We ran r2SCAN on Pb2Pt3O8 (R-3m) and found that its magnetic moment is 0.00 μB per atom.
We ran r2SCAN+rVV10 on I2Pb (P-62m) (remark: without LO-TO splitting) and found that its highest zone-center phonon is 120 cm⁻¹. When I2Pb (P-3m1) is measured, the highest zone-centre phonon is 93.97 cm⁻¹ (film, Raman spectroscopy).
We ran r2SCAN+rVV10 on monoclinic HfO2 and found that its density is 10.20 g/cm³, its energy above competing phases is -401 meV/atom and its cohesive energy is 7.99 eV/atom. Experimentally, it has a density of 10.108 g/cm³ (monoclinic, baddeleyite type, 298 K, X-ray density) and a cohesive energy of 7.6959 eV per atom (monoclinic, 0 K).
We ran PBEsol, for the best-conducting or the mean polarisation on CaMgPd (P4/nmm) (wavelength: 800, thickness: 10) and found that its energy of the lowest plasmon for the best-conducting or the mean polarisation is 6.75 eV.
When BiHgI5 (P4/n) is calculated with r2SCAN+rVV10, the formation energy is -0.38 eV per atom.
We ran r2SCAN+D4 on Zn2(SeO3)Cl2 (P21/c) and found that its lowest optical vibration at Γ is 40 cm⁻¹, its highest vibration at Γ, with the longitudinal shift is 832 cm⁻¹ and its least principal static permittivity is 5.99.
When AlSi2Tc2 (I4/mmm) (compare: mixture) is calculated with RPBE, the volume in RPBE is 13.64 Å³ per atom, the formation energy in RPBE is -0.561 eV per atom and the largest moment on an atom in RPBE is 0.00 μB.
We ran r2SCAN+D4 on Bi2CdO4 (C2/m) and found that its volume is 16.4 Å³ per atom. When Bi2CdO4 (I41/amd) is measured, the volume is 17.49 Å³/atom (293 K, diffraction).
We ran a learned potential, quasi-harmonic to first order, on a structure that the potential relaxed and DFT didn't on Y3MgRh4 (Im-3m) and found that its mean linear thermal expansion at 300 K by a learned potential is 9.8 10⁻⁶/K, its mean linear thermal expansion from 300 to 1000 K by a learned potential is 10.2 10⁻⁶/K, its mean Grüneisen parameter at 300 K by a learned potential is 1.61, its thermal pressure coefficient at 300 K by a learned potential is 3.45 MPa/K, its thermal expansion along a at 300 K by a learned potential is 9.8 10⁻⁶/K and its thermal expansion along b at 300 K by a learned potential is 9.8 10⁻⁶/K.
When H2KNa (Fd-3m) is calculated with r2SCAN+rVV10, the calculated least direct gap is 4.04 eV.
When O3Sn2 (Pmn21) is calculated with r2SCAN, the electronic permittivity is 5.61.
We ran phonons alone in PBEsol, at 300 K on C15 Ir2Y (Fd-3m) and found that its mean free path of electrons at 300 K is 3.9 nm.